We ran r2SCAN+rVV10 on NiS$_{3}$ [Pnnm] and found that its formation energy is -0.30 eV/atom.
We ran DFT-r2SCAN on Rh$_{4}$Hf$_{3}$Ge$_{4}$ [Immm] and found that its formation energy is -0.82 eV/atom.
We ran DFT-r2SCAN on TiYLiO$_{4}$ [P4/nmm] and found that its formation energy is -3.32 eV/atom.
We ran r2SCAN+rVV10 on dolomite-type BaSnB$_{2}$O$_{6}$ and found that its formation energy is -2.66 eV/atom.
In the lab, Mg2C3 (Pnnm) shows a formation enthalpy of 0.165 eV/atom (298 K). When magnesium sesquicarbide (Mg$_{2}$C$_{3}$) [C2/m] is calculated with DFT-r2SCAN, the formation energy is 0.11 eV/atom.
We ran r2SCAN+D4 on NbScSe$_{2}$I$_{5}$ [F222] and found that its formation energy is -0.99 eV/atom.
When BaNaP [P$\bar{6}$2m] is calculated with DFT-r2SCAN, the formation energy is -0.98 eV/atom.
We ran r2SCAN+rVV10 on KGeTaS$_{5}$ [P$\bar{1}$] and found that its formation energy is -0.99 eV/atom.
When Na6ZnSn2 [C2/m] is calculated with DFT-r2SCAN, the formation energy is -0.23 eV/atom.
We ran DFT-PBE on HfNb2V6 [P-3m1] (no spin) and found that its formation energy is -0.02 eV/atom.
We ran DFT-r2SCAN on VReNi3Si [No. 160] and found that its formation energy is -0.36 eV/atom.
When Ru$_{4}$MgRbSiAs$_{3}$ [I4/mmm] is calculated with DFT-r2SCAN, the formation energy is -0.52 eV/atom.
When BrCl$_{3}$O [P2$_{1}$] is calculated with rev-vdW-DF2, the formation energy is 0.01 eV/atom.
When ordered Hg$_{0.5}$Cd$_{0.5}$O [Cm] is calculated with DFT-HSE06, the formation energy is -0.66 eV/atom.
We ran DFT-r2SCAN on EuCdPb [P63mc] and found that its formation energy is -0.57 eV/atom.
When FeVO2F4 [Pc] is calculated with DFT-PBE, the formation energy is -2.29 eV/atom.
We ran r2SCAN+rVV10 on AuBi$_{2}$O$_{4}$Br [P4/mbm] and found that its formation energy is -0.94 eV/atom.
We ran DFT-r2SCAN on BiPbZr$_{6}$ [C2] and found that its formation energy is -0.27 eV/atom.
We ran r2SCAN+rVV10 on NaTlS [P21/m] and found that its formation energy is -0.83 eV/atom.
We ran DFT-r2SCAN on C49 HfSi2 [Cmcm] and found that its formation energy is -0.56 eV/atom.
When LuTlSe$_{2}$ [R$\bar{3}$m] is calculated with HSE06+D3, the formation energy is -1.52 eV/atom.
We ran DFT-r2SCAN on AgAsP$_{3}$Br [P2$_{1}$] and found that its formation energy is -0.14 eV/atom.
We ran DFT-r2SCAN on Cr7Ni2Sb8 [Cm] and found that its formation energy is -0.08 eV/atom.
In experiments on LiFeO2 (alloy, Fm-3m), the formation enthalpy is -750.7 kJ/mol (solution calorimetry). When lithium iron(III) oxide (LiFeO$_{2}$) [Pmc2$_{1}$] is calculated with r2SCAN+U, the formation energy is -1.93 eV/atom.
We ran DFT-PBE on terbium tetraboride (TbB$_{4}$) [P4/mbm] (spin-unpolarized) and found that its formation energy is -0.60 eV/atom.
When WLi$_{4}$O$_{5}$ [P$\bar{1}$] is calculated with DFT-PBE, the formation energy is -2.22 eV/atom.
When AgLi$_{4}$I$_{5}$ [Cc] is calculated with DFT-PBE, the formation energy is -1.05 eV/atom.
When V$_{6}$BAs$_{2}$ [P$\bar{6}$2m] is calculated with DFT-PBEsol, the formation energy is -0.54 eV/atom.
When YH2 (Fm-3m) is measured, the formation enthalpy is -226 kJ/mol. When δ-yttrium dihydride is calculated with DFT-r2SCAN, the formation energy is -0.80 eV/atom.
When Al$_{11}$Tc$_{4}$ [C2/m] is calculated with DFT-r2SCAN, the formation energy is -0.43 eV/atom.
We ran r2SCAN+rVV10 on Hg$_{3}$Cs$_{2}$Te$_{4}$ [Pbcn] and found that its formation energy is -0.64 eV/atom.
When potassium tetrachloromanganate(II) (K$_{2}$MnCl$_{4}$) [I4/mmm] is calculated with r2SCAN+U, the formation energy is -1.99 eV/atom.